MS2 run on AgInO (Cmme) finished: DOS near E_F (about ±0.4 eV) = 0.133 states/eV per atom
r2SCAN run on TiV3O8 (Cm), -1.2% biaxial strain in the (001) plane finished: DOS near E_F (about ±0.4 eV) = 0.244 states/eV per atom, spin polarization near the Fermi level = 99.72 %, maximum site-projected spin moment = 1.235 μB, total energy per atom referenced to zero strain = 3.993 meV atom⁻¹, average in-plane stress (tensile positive) = -4.342 GPa
BLYP run on Nb3CrS6 (P6322) finished: DOS near E_F (about ±0.4 eV) = 0.260 states/eV per atom, spin polarization near the Fermi level = 41.93 %, maximum site-projected spin moment = 2.690 μB
rev-vdW-DF2 run on Sn2WMoSe8 (Imm2) finished: DOS near E_F (about ±0.4 eV) = 0.320 states/eV per atom
LDA run on InBN2 (R3) (remark: doubtful) finished: DOS near E_F (about ±0.4 eV) = 0.067 states/eV per atom
LDA run on PtTi6ZrSi8 (Pm), under an applied pressure of 5 GPa finished: DOS near E_F (about ±0.4 eV) = 0.513 states/eV per atom
PBE run on Ni5CoIr2Si8 (Pm), +4.5% biaxial strain in (001), no Poisson relaxation finished: DOS near E_F (about ±0.4 eV) = 0.363 states/eV per atom, total energy per atom referenced to zero strain = 59.50 meV atom⁻¹, average in-plane stress (tensile positive) = 14.86 GPa
PBE run on Mo2TaC3 (P-6m2), +1.6% axial strain in the [0001] direction finished: DOS near E_F (about ±0.4 eV) = 0.406 states/eV per atom, total energy per atom referenced to zero strain = 6.119 meV atom⁻¹, uniaxial normal stress (compression negative) = 11.31 GPa
WC run on TiThB4 (Cmmm) finished: DOS near E_F (about ±0.4 eV) = 0.339 states/eV per atom
WC run on Co2NiTe4 (Fd-3m) finished: DOS near E_F (about ±0.4 eV) = 0.466 states/eV per atom
TPSS run on Fe6ZrGe6 (P6/mmm) finished: DOS near E_F (about ±0.4 eV) = 0.741 states/eV per atom, spin polarization near the Fermi level = -14.52 %, maximum site-projected spin moment = 2.060 μB [experiment: ordered moment 1.96 μB (for Fe, 2 K, powder neutron diffraction)]
PBE run on GeFe2O4 (Fd-3m) finished: DOS near E_F (about ±0.4 eV) = 0.462 states/eV per atom, spin polarization near the Fermi level = -99.16 %, maximum site-projected spin moment = 3.566 μB [experiment: ordered moment 4.05 μB (for Fe, 1.8 K, neutron powder diffraction)]
rev-vdW-DF2 run on InP2N3 (P6/mmm) finished: DOS near E_F (about ±0.4 eV) = 0.220 states/eV per atom
GFN1-xTB (tight binding) run on tungsten trisulphide (WS3) (P6/mmm), under an applied pressure of 1 GPa finished: DOS near E_F (about ±0.4 eV) = 0.300 states/eV per atom
PBEsol run on AlNi8Ta3 (R3m) finished: DOS near E_F (about ±0.4 eV) = 1.008 states/eV per atom
PBE run on V3WO8 (Cmmm) finished: DOS near E_F (about ±0.4 eV) = 0.467 states/eV per atom, spin polarization near the Fermi level = 76.10 %, maximum site-projected spin moment = 1.247 μB